With PET-OMAD-S (machine-learned potential), we obtain for zinc-blende GaAs [F-43m] (-3% uniaxial strain along [111]) (remark: without LO-TO splitting) a highest zone-center phonon of 268 cm-1. In experiments on unstrained GaAs (F-43m), the highest zone-centre phonon is 269 cm⁻¹ (far-infrared ellipsometry).